- PbFCl-type praseodymium oxide chloride (P4/nmm): PET-OMat-S (machine-learned potential) volume 19.3 Å³ per atom; vs measured: volume = 18.63 Å³/atom (diffraction)
- ordered Hf0.5Zr0.5O2 (P-4m2), at a pressure of 8 GPa: CHGNet 0.3.0 (machine-learned potential) volume 11.0 Å³ per atom
- Mg2Pb (Fm-3m), -2% uniaxial strain along [110]: PET-OMat-S (machine-learned potential) volume 27.2 Å³ per atom; vs measured: unstrained Mg2Pb (Fm-3m): volume = 26.38 Å³/atom (293 K, diffraction)
- TiCu (P-6m2), at a pressure of 2.5 GPa: EAM (force field) (remark: doubtful: it relaxed to a cell whose proportions differ from the given one's by over 8%) volume 14.7 Å³ per atom; vs measured: TiCu (P4/mmm) at ambient pressure: volume = 14.08 Å³/atom (diffraction)
- In4PN3 (P-43m): DFT (r2SCAN) volume 17.9 Å³ per atom
- MnO (manganese monoxide) (P4_2/mmc): RPBE+U (remark: not the ground state; doubtful) volume 14.6 Å³ per atom; vs measured: MnO (Fm-3m): volume = 10.97 Å³/atom (diffraction)
- AuBr (gold monobromide) (P4_2/ncm), uniaxial [100] strain of -0.75%: PET-MAD-S 1.6+D3(BJ) (machine-learned potential) volume 27.3 Å³ per atom; vs measured: unstrained AuBr (P42/ncm): volume = 28.02 Å³/atom (diffraction)
- Ge5SnN8 (I-4): PET-OMat-S (machine-learned potential) volume 12.3 Å³ per atom